Computed values

| formula | space group | case | experiment | method | remark | result |
|---|---|---|---|---|---|---|
| Ni₄Al₂BiSb | No. 6 | uniaxial strain ε = +1% along [001] | - | DFT-LDA | - | longest distance from Ni to its first shell of neighbours 3.038 Å; mean transverse strain -0.356 % |
| MoRu2Ir2Al4 | P3m1 | +3% uniaxial strain along [0001] | - | CHGNet 0.3.0 (machine-learned potential) | - | volume 17.4 Å³/atom |
| spinel mercury chromium sulfide | - | -3% [001] uniaxial strain, lateral dimensions fixed | unstrained HgCr2S4 (spinel, Fd-3m): saturation moment per atom = 0.757 μB (4 K) | DFT (PBEsol) | - | magnetic moment 0.85 μB/atom |
| Li2SmNd | Fm-3m | - | - | DFT (PBEsol) | - | formation energy 0.18 eV/atom |
| Cd2TeS | P4/mmm | - | - | DFT (PBE) | - | elastic Debye temperature 232.0 K |
| SnSSe | No. 186 | - | SnSSe (alloy, P-3m1): band gap = 1.59 eV (nanostructure, diffuse reflectance) | HSE06 hybrid DFT | - | calculated band gap 1.20 eV |
| AuAgGa4 | Pmn21 | - | - | PET-OMAD-S (machine-learned potential) | doubtful: it relaxed to a cell whose proportions differ from the given one's by over 8% | lowest optical phonon at the zone centre (negative if imaginary) 19.40 cm⁻¹ |
| Mn₂Ni₄InSb | No. 166 | biaxially strained by +0.5% in the (0001) plane | - | DFT (PBE) | - | lattice constant a 4.310 Å; lattice constant c 20.93 Å; density 8.599 g/cm³; mean distance to the nearest neighbour 2.598 Å; shortest distance from Mn to its first shell of neighbours 2.601 Å; longest distance from Mn to its first shell of neighbours 3.076 Å |
| AlBN₂ | No. 156 | biaxially strained by +3% in the (0001) plane | - | PW91 | - | energy relative to the unstrained cell 23.79 meV/atom; mean in-plane stress, positive in tension 14.31 GPa |
| TlGaSeTe | No. 5 | shear strain of +3.38% between the [100] and [010] directions | - | DFT (PBE) | - | energy relative to the unstrained cell 0.817 meV/atom; shear stress 0.261 GPa |
| SnGe₃ | No. 164 | under biaxial strain of +1.6% in the (0001) plane, other dimensions fixed | - | DFT-LDA | without LO-TO splitting | highest zone-center phonon 270 cm-1 |
| Hf₂ZrTiO₈ | No. 115 | - | - | DFT (PBE) | - | calculated band gap 2.24 eV |
| Sb2Te3 | - | sheet, +1.6% uniaxial strain along a shortest lattice vector, other dimensions held | - | DFT (PBE) | - | ionization potential 5.05 eV |
| Si₂GeO₆ | No. 21 | uniaxial strain ε = -0.8% along [100] | - | rigid-ion Morse (force field) | - | volume 14.8 Å³/atom |
| Pb2HfGeN4 | Cm | +3% uniaxial strain along [100] | - | DFT (PBE) | - | electron effective mass 0.53 m_e |
| TiHfCN | No. 160 | uniaxial strain ε = +1.2% along [1-100] | - | MACE-MPA-0 (machine-learned potential) | - | volume 11.1 Å³/atom |
| SrCdPF | No. 129 | - | - | SevenNet-l3i5 (machine-learned potential) | doubtful: it includes the strain energy of another functional's geometry | formation energy -1.80 eV/atom |
| NiAl₂ | No. 164 | biaxially strained by +1.5% in the (0001) plane | - | MEAM (force field) | - | lowest optical phonon at the zone centre (negative if imaginary) 212.9 cm⁻¹ |
| Hf2Zr2WC5 | R-3m | -1% biaxial strain in the (0001) plane | - | DFT (PBE) | - | density of states within about 0.2 eV of the Fermi level 0.211 states/eV per atom |
| TiNbMo₂N₄ | No. 8 | - | - | r2SCAN meta-GGA | - | calculated band gap 0.00 eV |
| V₂Se₅ | No. 55 | - | - | DFT (PBE) | - | density of states within about 0.4 eV of the Fermi level 0.689 states/eV per atom |
| YHg | No. 221 | - | a = 3.68 Å (diffraction) | DFT (PBE) | - | density 9.277 g/cm³; mean distance to the nearest neighbour 3.229 Å; lattice constant a 3.728 Å; mean distance from the Y site to its 8 nearest neighbours 3.229 Å |
| germanium selenide | - | nanosheet, uniaxially strained by +1.6% along a shortest lattice vector | - | DFT (PBEsol) | - | hole mass (harmonic mean over directions) 0.119 m_e; energy relative to the unstrained cell 1.210 meV/atom; uniaxial stress, positive in tension 0.667 N/m |
| ScGa5N6 | P3m1 | - | - | DFT-LDA | - | volume 11.5 Å³/atom |
| SiO2 | Pccn | - | - | r2SCAN meta-GGA | - | longest distance from Si to its first shell of neighbours 1.621 Å |
| YInTe₂Cl₂ | - | nanosheet, strained +2.4% along both in-plane axes | - | revPBE | - | hole mass (harmonic mean over directions) 0.793 m_e |
| Pb₂CGe | No. 156 | - | - | vdW-DF | - | formation energy 0.92 eV/atom |
| SnSb2O6 | R3 | +1.5% uniaxial strain along [11-20], other dimensions held | - | PBE+D3(BJ) | - | mean distance to the nearest neighbour 2.047 Å; shortest distance from Sn to its first shell of neighbours 2.062 Å; longest distance from Sn to its first shell of neighbours 2.213 Å |
| Ca₄GeBr₄ | No. 215 | - | - | SCAN | - | formation energy -1.58 eV/atom |
| β-silicon carbide | - | biaxially strained by +0.5% in the (111) plane | - | GFN1-xTB (tight binding) | - | energy relative to the unstrained cell 0.860 meV/atom; mean in-plane stress, positive in tension 2.441 GPa |
| Sc₃In₂AlN₆ | No. 12 | biaxially strained by -2.4% in the (001) plane | - | DFT (PBEsol) | - | longest distance from N to its first shell of neighbours 2.323 Å; strain normal to the (001) plane 1.802 % |
| Mg₂PtPd | No. 225 | - | - | DFT (PBE) | - | volume 16.0 Å³/atom |